Simulation summary

| Formula | Space group | System | Functional | Remark | Result | experiment |
|---|---|---|---|---|---|---|
| tetragonal LuMo₂Si₂ | I4/mmm, #139 | - | r²SCAN | - | lowest optical phonon frequency at Γ (imaginary shown as negative) -117.6 cm-1 | - |
| CaPtIn2 | Cmcm | - | r²SCAN | - | unit-cell parameter a 4.427 Å; unit-cell edge length b 10.49 Å; c lattice constant 7.815 Å; density ρ 8.507 g/cm3; mean nearest-neighbor separation 2.822 Å; Pt–neighbour distance averaged over the 9 closest atoms 2.898 Å | a = 4.396, b = 10.438, c = 7.812 Å (single crystal, single-crystal X-ray diffraction, on the paper's own axes) |
| CaGa2O4 | Fd-3m | - | GGA-PBEsol | - | formation energy per atom -2.23 eV per atom | - |
| half-Heusler YPdSb | F-43m | - | RPA@r2SCAN | - | formation energy per atom -1.26 eV per atom | - |
| tetragonal Ca₃W₂N₆ | I4/mmm, #139 | - | optB88-vdW | doubtful: it includes the strain energy of another functional's geometry | formation energy per atom -1.16 eV per atom | - |
| tetragonal BaMgBiF | P4/nmm, #129 | +1% (001) biaxial strain | HSE | - | calculated band-gap energy 1.52 eV | unstrained BaMgBiF (LaOAgS-type (1111) tetragonal, P4/nmm): band gap 0.9 eV (powder, diffuse reflectance) |
| orthorhombic RhGaS | Pmn2₁, #31 | -1% [010] uniaxial strain | HSE | - | cell volume per atom 16.0 Å³/atom | - |
| NiAs-type BaO | P6₃/mmc, #194 | -2.4% [11̄00] uniaxial strain | r²SCAN | - | lowest optical phonon frequency at Γ (imaginary shown as negative) 80.04 cm-1; mean electronic dielectric constant ε_∞ 4.194; directionally averaged long-wavelength refractive index 2.048 | unstrained BaO (Fm-3m): electronic permittivity 3.9 (from n squared), refractive index 1.98 (at 589.3 nm, 293 K) |